According to r2SCAN, potassium tetraperoxoniobate (K3Nb(O2)4) (I-42m) has a volume per atom of 15 Å^3/atom.

According to r2SCAN, In2Ti6Si2O(PO4)12 (R-3) has a volume per atom of 13 Å^3/atom.

At the r2SCAN level, CmFeC2 (Amm2) shows a volume per atom of 13 Å^3/atom.

According to r2SCAN, the Pt-Ag compound PtAg4 (R-3m) has a volume per atom of 17 Å^3/atom.

At the r2SCAN+U+rVV10 level, TlTiSn2Cl8 (thallium titanium tin chloride) (P-1) shows a volume per atom of 26 Å^3/atom.

According to r2SCAN, MoNi (P21/m) has a volume per atom of 13 Å^3/atom.

At the r2SCAN level, ordered Hf0.5Zr0.5Ni2Ga (P-6m2) shows a volume per atom of 14 Å^3/atom.

According to r2SCAN, Y2CoNi3Si4 (yttrium cobalt nickel silicide) (P-4m2) has a volume per atom of 15 Å^3/atom.

At the r2SCAN+rVV10 level, SrGeSe2 (C2/c) shows a volume per atom of 28 Å^3/atom.

At the r2SCAN level, Ca2Ni3B6 (Cmmm) shows a volume per atom of 10 Å^3/atom.

At the r2SCAN level, Fe3Ni3B2 (iron nickel boride) (P21) shows a volume per atom of 10 Å^3/atom.

At the r2SCAN level, ZrFeGe2 (zirconium iron germanide) (Pbam) shows a volume per atom of 16 Å^3/atom.

At the r2SCAN level, Sc4BiP3 (scandium bismuth phosphide) (P63/mmc) shows a volume per atom of 21 Å^3/atom.

At the r2SCAN level, Nb3Co3C (Fd-3m) shows a volume per atom of 13 Å^3/atom.

According to r2SCAN, La2WO6 (P21/c) has a volume per atom of 15 Å^3/atom. Experiment gives La2WO6 (Pmn21) a volume of 15.04 Å³/atom (298 K, diffraction).

According to r2SCAN, the Li-Sc-Pd compound LiScPd2 (P4/mmm) has a volume per atom of 16 Å^3/atom.

According to r2SCAN, the Sc-Co compound Sc2Co7 (C2/m) has a volume per atom of 13 Å^3/atom.

At the r2SCAN+rVV10 level, ordered Tl2Ge0.5Si0.5Se3 (P1) shows a volume per atom of 29 Å^3/atom.

According to r2SCAN+rVV10, CuBe2GaTe4 (copper beryllium gallium telluride) (I-42m) has a volume per atom of 25 Å^3/atom.

According to r2SCAN, the Sc-Ru-Zn compound Sc2RuZn2 (I4/mmm) has a volume per atom of 17 Å^3/atom.

At the r2SCAN level, the La-Pd-Au compound La2PdAu (P21/m) shows a volume per atom of 27 Å^3/atom.

At the r2SCAN level, the Y-Nb-Pt compound Y2NbPt9 (P4/mmm) shows a volume per atom of 17 Å^3/atom.

At the r2SCAN level, CuAu6 (P4/mmm) shows a volume per atom of 18 Å^3/atom.

At the r2SCAN level, BaPd2In3 (Cmcm) shows a volume per atom of 24 Å^3/atom.

According to r2SCAN, Na3Eu3AlP4 (sodium europium aluminum phosphide) (P63mc) has a volume per atom of 24 Å^3/atom.

At the r2SCAN level, Fe2Rh5Cu (I4/mmm) shows a volume per atom of 13 Å^3/atom.

According to r2SCAN, the Zr-Cu-Au-In compound Zr2CuAuIn2 (Pm) has a volume per atom of 21 Å^3/atom.

According to r2SCAN, the Ba-Ag-Al compound Ba6Ag2Al (Immm) has a volume per atom of 44 Å^3/atom.

At the r2SCAN level, TbNi2Ge2 (terbium nickel germanide) (I4/mmm) shows a volume per atom of 16 Å^3/atom.

At the r2SCAN level, Ti2GaGe3 (Amm2) shows a volume per atom of 16 Å^3/atom.

According to r2SCAN+rVV10, ordered K0.5Na0.5TlI2 (P2/m) has a volume per atom of 40 Å^3/atom.

According to r2SCAN, YPd6As4 (yttrium palladium arsenide) (P-6m2) has a volume per atom of 17 Å^3/atom.